Simulation summary

Task: estimate the PET-OMat-S (machine-learned potential) result for Os<sub>4</sub>Al<sub>3</sub>Si (space group P4/mmm, No. 123).
Answer: formation energy -0.4 eV/atom

Task: estimate the PBEsol+DMFT result for KRbRuO<sub>2</sub>Cl<sub>4</sub> (space group I-4m2, No. 119).
Answer: largest lasting moment of a d shell in the paramagnet 0.073 μB and largest instantaneous moment of a d shell 1.533 μB

Task: estimate the GGA-PBEsol result for InAl3P2Sb2 (space group C2).
Answer: formation energy -0.3 eV/atom

Task: estimate the r2SCAN+D3(BJ) result for Y2LuAlS6 (space group R3).
Answer: lowest optical phonon at the zone centre (negative if imaginary) 89.39 cm⁻¹, mean electronic relative permittivity 6.035, long-wavelength refractive index (mean over directions) 2.457 and birefringence (extraordinary less ordinary index) -0.019

Q: What does GGA-PBEsol give for Ba4PBr5 (space group Immm) (remark: doubtful)?
A: The hole mass (harmonic mean over directions) is 2.309 m_e.

Task: estimate the r2SCAN+SOC result for Ti2CuAl (space group Amm2).
Answer: density of states within about 0.2 eV of the Fermi level 1.088 states/eV per atom and mean Fermi velocity 2.202 10⁵ m/s

Q: What does GGA-PBEsol give for wurtzite ZnO (space group P63mc)?
A: The volume is 12 Å³/atom.
In the lab, it shows a volume of 11.90 Å³/atom (293 K, diffraction).

Task: estimate the BEEF-vdW result for RbHI<sub>2</sub> (space group I4/mcm, No. 140).
Answer: volume 41 Å³/atom

Q: What does r2SCAN-L give for CsScO<sub>2</sub> (space group P4/nmm, No. 129)?
A: The electron effective mass is 1.09 m_e.

Task: estimate the r²SCAN result for ScNi<sub>4</sub>Cu (space group F-43m, No. 216) (at 6 GPa).
Answer: volume 12 Å³/atom

Q: What does r2SCAN+SOC give for WVTiC<sub>3</sub> (space group P-6, No. 174)?
A: The computed band gap is 0.0 eV.

Q: What does PET-OMAD-S (machine-learned potential) give for B<sub>12</sub>AsP (space group R3m, No. 160)?
A: The bulk modulus is 174 GPa.

Task: estimate the PBEsol on HSE06 bands + spin-orbit coupling result for SiC (space group P-6m2, No. 187).
Answer: hole mobility at 300 K (in the basal plane) 74.51 cm²/(V s), hole mobility at 300 K (along c) 25.37 cm²/(V s), hole mobility at 300 K (along the stress) 25.37 cm²/(V s) and hole mobility at 300 K (across the stress, on average) 74.51 cm²/(V s)
In experiments on SiC (4H, P63mc), the hole mobility is 120 cm²/(V s) (in the basal plane, 298 K), the hole mobility is 120 cm²/(V s) (along c, 298 K) and the hole mobility is 115 cm²/(V s) (298 K, undoped).

Q: What does PET-OMAD-S (machine-learned potential) give for TiPd<sub>2</sub>In (space group Fm-3m, No. 225)?
A: The bulk modulus is 151 GPa.

Q: What does GGA-PBEsol give for Li2AcAlTe3S (space group Cm)?
A: The mean electronic relative permittivity is 8.176 and the long-wavelength refractive index (mean over directions) is 2.859.

Q: What does PET-OMAD-S (machine-learned potential) give for Sc<sub>6</sub>AlN<sub>7</sub> (space group Immm, No. 71)?
A: The volume is 11 Å³/atom.

Q: What does PET-OMat-S (machine-learned potential) give for TaPt<sub>2</sub> (space group Immm, No. 71)?
A: The lowest optical phonon at the zone centre (negative if imaginary) is 99.58 cm⁻¹.

Task: estimate the WC result for Ba<sub>2</sub>RuH<sub>6</sub> (space group Fm-3m, No. 225).
Answer: electron effective mass 1.14 m_e

Q: What does r²SCAN give for LuGa3Al2 (space group P-3m1)?
A: The formation energy is -0.3 eV/atom.

Task: estimate the LDA result for InAl<sub>5</sub>P<sub>6</sub> (space group R3, No. 146).
Answer: volume 21 Å³/atom

Task: estimate the LDA result for Sr<sub>2</sub>CdO<sub>2</sub>Br<sub>2</sub> (space group C2/m, No. 12).
Answer: electron effective mass 0.35 m_e

Task: estimate the AM05 result for RbYS<sub>2</sub> (space group R3m, No. 160).
Answer: computed smallest direct gap 3.021 eV

Q: What does r²SCAN give for Cd3Be4S6Se (space group R3m)?
A: The electron effective mass is 0.27 m_e.

Task: estimate the LDA result for CuHg2BS4 (space group I-4).
Answer: formation energy -0.4 eV/atom

Task: estimate the r²SCAN result for In2Al2N3Sb (space group Pm).
Answer: mean distance from Al to its 2 nearest neighbours 1.904 Å

Task: estimate the BEEF-vdW result for HgZnCdSe<sub>3</sub> (space group Cc, No. 9).
Answer: formation energy -0.5 eV/atom

Task: estimate the PET-OMat-S (machine-learned potential) result for Y<sub>4</sub>Ir<sub>3</sub>Pd (space group P4/mmm, No. 123).
Answer: lowest optical phonon at the zone centre (negative if imaginary) 70.69 cm⁻¹

Q: What does HSE give for LaAuZnGa<sub>2</sub> (space group I-4m2, No. 119) (on the lattice of LaCuZnGa2)?
A: The density of states within about 0.2 eV of the Fermi level is 0.293 states/eV per atom.

Task: estimate the BEEF-vdW result for AgSbO<sub>3</sub> (space group C2/m, No. 12).
Answer: formation energy -1.1 eV/atom

Task: estimate the r²SCAN result for Ca<sub>2</sub>MgPd<sub>2</sub> (space group Immm, No. 71).
Answer: lattice constant a 4.310 Å, lattice constant b 5.904 Å, lattice constant c 8.896 Å, density 4.655 g/cm³, mean distance to the nearest neighbour 2.837 Å and shortest distance from Ca to its first shell of neighbours 3.098 Å

Q: What does r²SCAN give for ordered Cd<sub>0.6</sub>Hg<sub>0.2</sub>Zn<sub>0.2</sub>S<sub>0.2</sub>Te<sub>0.8</sub> (space group Cm, No. 8)?
A: The formation energy is -0.5 eV/atom.

Task: estimate the HSE result for TiNb2CN2 (space group I4/mmm) (remark: doubtful: it includes the strain energy of another functional's geometry).
Answer: formation energy -1.2 eV/atom